| compound | space group | system | functional | volume [Å³/atom] | experimental value |
|---|---|---|---|---|---|
| MnFe3 | P2/m | - | MACE-MPA-0 (machine-learned potential) | 11.4 | - |
| Cu3TaSe3S | R3m | +1% isotropic strain within the (11-20) plane | PET-OMAD-S (machine-learned potential) | 21.7 | - |
| CdTiO3 | R3c | - | MACE-MPA-0 (machine-learned potential) | 11.8 | CdTiO3 (Pna21): volume 11.03 Å³/atom (diffraction) |
| TiMo3S4Se4 | Pm | - | PBE+D3(BJ) | 18.7 | - |
| alpha-GeTe | - | +1.6% isotropic strain within the (11-20) plane | DFT-r2SCAN | 28.6 | unstrained GeTe (Fm-3m): volume 27.16 Å³/atom (diffraction) |
| K2AuInI6 | P4/mmm | at a pressure of 2 GPa | SevenNet-0 (machine-learned potential) | 38.9 | - |
| Sn7S2Se5 | C2/m | - | PET-MAD-S 1.6 (machine-learned potential) | 26.6 | - |
| WTaSTe3 | P3m1 | - | rev-vdW-DF2 | 24.0 | - |